compound; symmetry; system; method; remark; computed electronic band gap [eV]; expt.
monoclinic Al9Ir2; P21/c, No. 14; -; PBE; -; 0.00; -
rhombohedral In4NP3; R3m, No. 160; -; PBE; -; 0.00; -
demicheleite-(Br) (BiBrS); -; -; revPBE+D3(BJ); -; 1.95; optical gap = 1.96 eV (optical absorption)
ordered Sn0.5Ge0.5S; -; ultrathin sheet; PBE0@PBE; -; 2.05; -
hexagonal S2W; P63/mmc, No. 194; (0001) plane strained biaxially by -1%; r2SCAN; -; 1.00; S2W (P63/mmc): band gap = 1.3 eV (single crystal, p-type)
orthorhombic ordered Cd0.5Zn0.5Te; Pmn21, No. 31; (001) plane strained biaxially by +2%; PBE; -; 0.68; -
Ta2Ru2RhCo3; C2/m; -; PBEsol; -; 0.00; -
PbSnO3; Pm-3m; on the lattice of PbTiO3; HSE06; -; 4.03; unstrained PbSnO3 (Fd-3m): band gap = 2.8 eV (powder, UV-vis diffuse reflectance)
orthorhombic AuO2; Cmcm, No. 63; (001) plane strained biaxially by +1.5%; r2SCAN+rVV10; -; 0.00; -
monoclinic H4KN2Na; Pm, No. 6; -; AM05; -; 2.15; -
GeSe; -; ultrathin sheet; PBE; -; 2.28; -
SbGaSe2Te; -; sheet; WC; doubtful: the gap is so narrow that the bands may be crossed or inverted; 0.03; -
GaAl2B2As5; Imm2; -2% uniaxial strain along [100]; r2SCAN; -; 0.65; -
rhombohedral InN2Y; R-3m, No. 166; -; B3LYP; -; 3.23; -
trigonal AlAuTe2; P3m1, No. 156; -; BLYP; -; 0.00; -
tetragonal GeO2; -; applied [100]–[001] shear of +6.75%; GLLB-SC; -; 3.43; unstrained GeO2 (rutile, P42/mnm): band gap = 4.68 eV
rhombohedral CdO3Si; R-3c, No. 167; -; GW (G₀W₀@PBEsol); -; 4.02; CdO3Si (P21/c): band gap = 5.1 eV (powder, 10 K, synchrotron UV-VUV luminescence excitation edge)
tetragonal O2Sn; P42/mnm, No. 136; cell parameters taken from WO2; HSE06; -; 3.40; O2Sn (P42/mnm): band gap = 3.7 eV (n-type)
trigonal Cd3MgS2Se2; P3m1, No. 156; -; HSE06@PBE; -; 1.91; -
trigonal BGaN4Y2; P3m1, No. 156; -; PBE0@PBE; -; 2.53; -
trigonal Co2GeNi2Si; P3m1, No. 156; -; LDA (VWN); -; 0.00; -
trigonal Ge2Sc2Te5; P-3m1, No. 164; -; r2SCAN; -; 0.72; -
AuTe2I; Pmma; -2% biaxial strain in the (001) plane; PBEsol; -; 0.00; -
farringtonite Mg3O8P2; -; applied [100]–[010] shear of +4.5%; HSE06@PBE; -; 6.89; -
high quartz (O2Si); -; -; HSE06@PBE; -; 7.45; O2Si (α-quartz, P3121): band gap = 8.9 eV
SrTaNb2O6; Amm2; -0.8% uniaxial strain along [001]; LDA; -; 0.00; -
Ge3S2Se; Immm; -; PBE; -; 0.00; -
triclinic AlGaIn2Te6; P1, No. 1; -; GW (G₀W₀@PBE); -; 1.30; -
MoSSe; -; sheet; LDA; -; 1.75; -
CuInSn; I4mm; at 2 GPa; MS2; -; 0.00; -
trigonal ReS6Se2Sn3; P3m1, No. 156; -; vdW-DF-cx; -; 0.00; -
rhombohedral I6PbZn2; R3m, No. 160; -; PBE+D3(BJ); -; 1.38; -